DFT results

Ni, neutral V$_{Ni}$ center, 27-atom cell, from the pure elements by DFT-LDA -> formation energy 1.76 eV; vs experiment: Ni (Fm-3m): vacancy formation energy = 1.6 eV (monovacancy formation enthalpy, quenching)
TaTe$_{4}$ (100) surface (No. 124), 13.2 Å film by DFT (PBE) -> surface energy γ 0.10 J/m^2
corundum-type Ti2O3 (R-3c), Sn substituting for Ti, 6.25% Sn by DFT (PBEsol) -> unit-cell edge length a 5.112 angstrom, c-axis length 13.85 angstrom, avg. dopant–NN distance (6 neighbors) 2.294 angstrom, relative variation of the volume per atom 2.419 %
t-HfO$_{2}$ (100) surface, 10.8 Å film by DFT (PBE) -> CBM depth below vacuum 2.04 eV; vs experiment: HfO2 (phase not stated): electron affinity = 2.5 eV
RuIr$_{6}$ (No. 12), neutral V$_{Ir}$ center (next to 10 Ir and 2 Ru), 28-atom cell by PW91 -> density of states N(E) averaged over approximately E$_{F}$ ± 0.4 eV 0.958 states/eV per atom
CdMgS$_{2}$ (11$\bar{2}$0) surface (No. 156), 4.1 Å film by DFT-LDA -> calculated direct gap E$_{g}$,dir 2.924 eV
InGa$_{4}$N$_{5}$ (No. 82), Se$_{N}$ center (next to 4 Ga), 1 in 15 by r2SCAN meta-GGA -> ΔE$_{sub}$ 2.38 eV
hexagonal MgB$_{2}$ by PBE+D3(BJ) -> calculated electronic band gap 0.00 eV; vs experiment: band gap = 0 eV (a metal, no gap)
HfTiN2 (Pmmn), (010) surface, 8.7 Å film by DFT (PBEsol) -> surface energy γ 1.65 J/m^2
Na$_{2}$BiSbO$_{4}$ (100) surface (No. 5), 8.8 Å film by DFT (PBE) -> CBM depth below vacuum 3.76 eV
Cs$_{4}$I$_{3}$Br (No. 221) by DFT (PBEsol) -> density 3.824 g/cm³, mean NN distance 3.776 angstrom, unit-cell edge length a 7.553 angstrom, mean nearest-neighbour (NN) distance of iodine for a coordination number of 6 3.776 angstrom, mean nearest-neighbour (NN) distance of bromine for a coordination number of 6 3.776 angstrom
AgNbO$_{3}$ (No. 148) by GLLB-SC -> calculated electronic band gap 4.43 eV; vs experiment: AgNbO3 (phase not stated): band gap = 2.9 eV
NbAl12 (Im-3), neutral Al interstitial, 26-atom cell, Al-rich by DFT (PBE) (remark: doubtful: it includes the strain energy of another functional's geometry) -> formation energy 1.67 eV
GeSb$_{2}$Se$_{4}$ (No. 166), neutral V$_{Se}$ center (next to 3 Ge and 3 Se), 28-atom cell by DFT (PBEsol) -> average displacement of first-nearest-neighbor atoms away from the defect site -0.084 angstrom, maximum change in position of a host atom 0.850 angstrom
MoFe (Cmme), (010) surface, 4.2 Å film by DFT (PBE) -> density of states N(E) averaged over approximately E$_{F}$ ± 0.2 eV 1.058 states/eV per atom, spin polarisation of the electronic states near the Fermi level -28.53 %, max. atomic spin moment m$_{s}$ 2.604 Bohr magnetons
CaZnF$_{4}$ (001) surface (No. 88), 11.0 Å film by r2SCAN meta-GGA -> mean NN distance 1.982 angstrom, height difference between the highest and lowest nuclei in the film 10.14 angstrom, minimum nearest-neighbour distance 1.898 angstrom
Cu, Zn$_{Cu}$ center, 1 in 27 by PET-OMAD-S (machine-learned potential) -> ΔE$_{sub}$ -0.29 eV
BiSbTe$_{3}$, two-dimensional structure by r2SCAN meta-GGA -> ionization potential (IP) 5.25 eV
galena (PbS) (No. 225), (110) face, 8.5 Å film by HSE06 hybrid DFT -> ionization potential (IP) 5.16 eV; vs experiment: PbS (Fm-3m): ionisation energy = 5 eV (photoemission threshold)
Ru$_{2}$NbVO$_{8}$ (No. 71) by DFT (PBEsol) -> density 6.263 g/cm³, mean NN distance 1.934 angstrom, unit-cell edge length a 5.798 angstrom, unit cell dimension b 6.580 angstrom, c-axis length 6.587 angstrom, mean nearest-neighbour (NN) distance of niobium for a coordination number of 6 1.992 angstrom
In$_{2}$AlAs$_{2}$Sb (No. 44) by SevenNet-l3i5+D3(BJ) (machine-learned potential) -> ΔE$_{f}$ -0.17 eV atom⁻¹
Zn$_{3}$SeTe$_{2}$ (No. 156), neutral Se$_{Te}$ center (site 1 of 2), 24-atom cell, from the pure elements by r2SCAN meta-GGA -> formation energy -0.51 eV
γ-Si3N4 (Fd-3m) by HSE06 hybrid DFT -> calculated largest spacing between adjacent energy levels near the Fermi level 4.663 eV, calculated HOMO-LUMO gap 4.663 eV; vs experiment: band gap = 4.8 eV (cubic spinel, powder, soft X-ray absorption and emission spectroscopy)
δ-MoN (P63mc), V substituting for Mo (site 2 of 2), 1 in 16 by DFT-LDA (remark: doubtful: it includes the strain energy of another functional's geometry) -> ΔE$_{sub}$ -1.38 eV